Calculated properties

Compound; Space group; System; Functional; Remark; Result; expt.
ordered Mg0.5Zn0.5Se; P3m1, No. 156; -0.8% biaxial strain in the (0001) plane; GGA-PBE; -; volume 25.0 A^3/atom; -
Sn2SSe3; P3m1; -; DFT-LDA; -; calculated bandgap energy 0.30 eV; -
WMoO6; P4/mmm; -; GGA-PBE; -; "a-axis lattice constant 3.821 Å; lattice parameter c 7.642 Å; crystallographic density D_x 5.593 g/cm³; mean NN distance 1.909 Å"; -
ordered Mg0.2Zn0.8O; R3m, No. 160; -0.75% biaxial strain in the (0001) plane; DFT-LDA; -; calculated direct gap E_g,dir 0.918 eV; Mg0.2Zn0.8O (alloy, Fm-3m): smallest direct gap 4.73 eV (film, abstract says band gap)
WC; P6_3mc, No. 186; on the lattice of WN; DFT-LDA; doubtful; mean density of states in a window of roughly ±0.2 eV centred on E_F 0.246 states/eV per atom; -
rock-salt LaN; -; -; MACE-MPA-0 (machine-learned potential); -; volume 18.6 A^3/atom; volume 18.50 Å³/atom (diffraction)
Al7PAs5Sb; R3m, No. 160; -; PET-OMAD-S (machine-learned potential); -; E_f -0.38 eV atom⁻¹; -
Mn2CO; P-6m2, No. 187; -; PBEsol+U; doubtful; volume 10.5 A^3/atom; -